First-principles data

TiTaN$_{2}$ in P$\bar{3}$m1, #164 by DFT (PBE) => crystal density 10.22 g/cm³, mean NN distance 2.183 angstrom, cell parameter a 2.936 angstrom, lattice parameter c 5.591 angstrom, mean distance between the titanium site and the 6 closest atoms 2.168 angstrom
alpha-germanium(II) sulfide by rev-vdW-DF2 => crystal density 4.137 g/cm³, mean NN distance 2.459 angstrom, cell parameter a 10.62 angstrom, cell length b 3.687 angstrom, lattice parameter c 4.293 angstrom, mean distance between the germanium site and the 3 closest atoms 2.464 angstrom [experimental value: density = 4.24 g/cm³ (orthorhombic), a = 10.44, b = 3.65, c = 4.3 Å (diffraction, on the paper's own axes)]
Hg6SeTe5 in P2/m by DFT (r2SCAN) => crystal density 9.067 g/cm³, mean NN distance 2.822 angstrom, cell parameter a 7.952 angstrom, cell length b 4.213 angstrom, lattice parameter c 10.50 angstrom, lattice angle β of the conventional cell 91.98 °
germanium(II) fluoride in P2$_{1}$2$_{1}$2$_{1}$, #19 by rev-vdW-DF2 => crystal density 3.888 g/cm³, mean NN distance 1.908 angstrom, cell parameter a 4.582 angstrom, cell length b 5.185 angstrom, lattice parameter c 7.954 angstrom, shortest Ge nearest-neighbor distance 1.902 angstrom [experimental value: density = 3.64 g/cm³ (orthorhombic, 298 K), a = 4.682, b = 5.158, c = 8.312 Å (diffraction, on the paper's own axes)]
Pb$_{2}$ZnSeTe$_{2}$ in P$\bar{3}$m1, #164 by DFT (PBE) => crystal density 7.608 g/cm³, mean NN distance 3.015 angstrom, cell parameter a 4.354 angstrom, lattice parameter c 10.82 angstrom, mean distance between the zinc site and the 6 closest atoms 2.942 angstrom
ordered Cd$_{0.5}$Zn$_{0.5}$O in P3m1, #156 by DFT (PBE) => crystal density 5.952 g/cm³, mean NN distance 2.050 angstrom, cell parameter a 3.443 angstrom, lattice parameter c 5.702 angstrom, shortest Cd nearest-neighbor distance 2.189 angstrom
Ca4SnAs in I4mm by DFT (r2SCAN) => crystal density 3.294 g/cm³, mean NN distance 3.106 angstrom, cell parameter a 4.628 angstrom, lattice parameter c 16.66 angstrom, mean distance between the tin site and the 9 closest atoms 3.314 angstrom
MgGeSi$_{2}$P$_{4}$ in I$\bar{4}$, #82 by DFT (PBEsol) => crystal density 2.870 g/cm³, mean NN distance 2.319 angstrom, cell parameter a 5.888 angstrom, lattice parameter c 9.246 angstrom, mean distance between the phosphorus site and the 2 closest atoms 2.254 angstrom
Ni$_{3}$AgAl$_{4}$ in Cmmm, #65 by DFT (PBEsol) => crystal density 6.397 g/cm³, mean NN distance 2.519 angstrom, cell parameter a 6.022 angstrom, cell length b 11.80 angstrom, lattice parameter c 2.863 angstrom, mean distance between the aluminum site and the 12 closest atoms 2.637 angstrom
Sn$_{4}$C$_{3}$Ge in P3m1, #156 by rVV10 => crystal density 6.145 g/cm³, mean NN distance 2.284 angstrom, cell parameter a 3.761 angstrom, lattice parameter c 12.87 angstrom, average distance from the Sn site to the atoms in its nearest-neighbour shell 2.268 angstrom
GeZr$_{2}$NbO$_{8}$ in P$\bar{4}$m2, #115 by DFT (PBEsol) => crystal density 6.103 g/cm³, mean NN distance 2.000 angstrom, cell parameter a 3.523 angstrom, lattice parameter c 10.43 angstrom, mean distance between the germanium site and the 4 closest atoms 1.983 angstrom
GaIn$_{2}$BBi$_{4}$ in P3m1, #156 by DFT (PBE) => crystal density 7.109 g/cm³, mean NN distance 2.715 angstrom, cell parameter a 4.515 angstrom, lattice parameter c 15.16 angstrom, mean distance between the indium site and the 4 closest atoms 2.897 angstrom